Simulation summary

Calculations on Sn₃GeS₂Se₆ [No. 164] with PET-OMat-S+D3(BJ) (machine-learned potential) yield a wavenumber of the lowest-lying optical phonon at the Brillouin zone centre (negative if imaginary) of 14.56 cm^-1.
With PBE, we obtain for ScB₅P [No. 99] a crystal density of 2.567 g/cm^3, a nearest-neighbor distance averaged over all atoms of 1.826 Å, a unit-cell parameter a of 4.104 Å, a unit-cell edge length c of 4.993 Å and an average distance from the Sc site to its 24 nearest neighbors of 3.273 Å.
Calculations on Ga₂AlNP₂ [No. 44] (at 10 GPa) with PBE yield a unit-cell parameter a of 3.564 Å, a b-axis length of 3.610 Å, a unit-cell edge length c of 14.67 Å, a crystal density of 4.265 g/cm^3, a nearest-neighbor distance averaged over all atoms of 2.123 Å and a distance from phosphorus to the closest atom in its first coordination shell of 2.257 Å.
With PBEsol, we obtain for SnGe₂SiO₈ [No. 12] (under uniaxial strain of -1% in the [001] direction) a unit-cell parameter a of 8.840 Å, a b-axis length of 5.879 Å, a unit-cell edge length c of 4.439 Å, a crystal density of 6.048 g/cm^3, a nearest-neighbor distance averaged over all atoms of 1.844 Å and a distance from oxygen to the closest atom in its first coordination shell of 1.776 Å.
Calculations on CoPd3GeSi3 [Pm] with optB86b-vdW yield a density of states N(E) averaged over approximately E_F ± 0.2 eV of 0.292 states/eV per atom.
Calculations on body-centered tetragonal indium metal with r²SCAN yield a density of states N(E) averaged over approximately E_F ± 0.2 eV of 0.430 states/eV per atom, an average Fermi velocity of 15.73 10⁵ m/s, a stiffness matrix element C11 of 47.87 GPa, a stiffness matrix element C12 of 38.64 GPa, a stiffness matrix element C13 of 39.55 GPa and a stiffness matrix element C33 of 47.09 GPa. Experimentally, it has a C11 of 44.5 GPa (single crystal, 293 K), a C12 of 39.5 GPa (single crystal, 293 K), a C13 of 41.51 GPa (tetragonal, single crystal, 300 K, adiabatic) and a C33 of 45.15 GPa (bct, single crystal, 300 K).
Calculations on ordered Sc₀.₇₅In₀.₂₅N [No. 12] with PBE yield a theoretical electronic band gap of 1.00 eV.
Calculations on Hf₅Nb₃ [No. 6] (at 15 GPa) with LDA yield a density of states N(E) averaged over approximately E_F ± 0.2 eV of 1.057 states/eV per atom.
Calculations on Sc3InAl2N6 [P3m1] with LDA (VWN) yield a CBM effective mass of 0.39 m_0.
With PBEsol, we obtain for ordered In₀.₇₅Ga₀.₂₅N [No. 156] a unit-cell parameter a of 3.448 Å, a unit-cell edge length c of 11.24 Å, a crystal density of 6.748 g/cm^3 and a nearest-neighbor distance averaged over all atoms of 2.072 Å.
With LDA, we obtain for NaScF4 [P-6] (+2% biaxial strain in the (11-20) plane) (remark: doubtful) a CBM effective mass of 7.37 m_0.
With PBE, we obtain for InGa₂N₂As [No. 44] a theoretical electronic band gap of 0.00 eV.
With PBEsol, we obtain for ZrCo₆Ge₆ [No. 191] a density of states N(E) averaged over approximately E_F ± 0.4 eV of 0.764 states/eV per atom.
Calculations on La₂LuAlO₆ [No. 6] with HSE03 yield a theoretical electronic band gap of 4.54 eV.
Calculations on manganese(II) telluride [No. 194] (under uniaxial strain of +2% in the [112̄0] direction) with PBEsol (remark: not the ground state; doubtful) yield a cell volume per atom of 21.0 Å³/atom. Experiment gives unstrained MnTe (Fm-3m) a volume of 26.73 Å³/atom (diffraction).
Calculations on platinum diphosphide [No. 15] with PBEsol yield an average distance from the Pt site to its 4 nearest neighbors of 2.323 Å.
Calculations on TiTaWVC₂ [No. 6] (under uniaxial strain of +0.75% in the [100] direction) with r²SCAN yield a density of states N(E) averaged over approximately E_F ± 0.4 eV of 0.402 states/eV per atom, an E(ε) − E(0) of 0.803 meV/atom and a uniaxial normal stress (compression negative) of 2.930 GPa.
Calculations on RhCu₂Al₃ [No. 42] (at 10 GPa) with PET-OMat-S (machine-learned potential) yield a cell volume per atom of 13.1 Å³/atom.
Calculations on ordered SnS₁.₂₅Se₀.₇₅ [No. 160] with GLLB-SC yield a CBM effective mass of 0.39 m_0.
Calculations on Na9Ga4 [Cmcm] (at 2 GPa) with r²SCAN (remark: doubtful) yield a density of states N(E) averaged over approximately E_F ± 0.4 eV of 0.356 states/eV per atom.
With HSE06@PBE, we obtain for ordered Ge₁.₅Si₁.₅N₄ [No. 9] (+2.4% isotropic strain within the (001) plane) a theoretical electronic band gap of 4.10 eV.
With PBE+D3(BJ), we obtain for W3MoS7Se [P3m1] (-1.5% uniaxial strain along [1-100]) an avg. transverse strain ε_T of 0.261 %.
With PBE, we obtain for GeSi₂O₆ [No. 21] a wavenumber of the lowest-lying optical phonon at the Brillouin zone centre (negative if imaginary) of -78.18 cm^-1.
Calculations on InAlSb2 [R3m] (at 1.5 GPa) with PBE yield a volume strain ε_V of -3.213 %.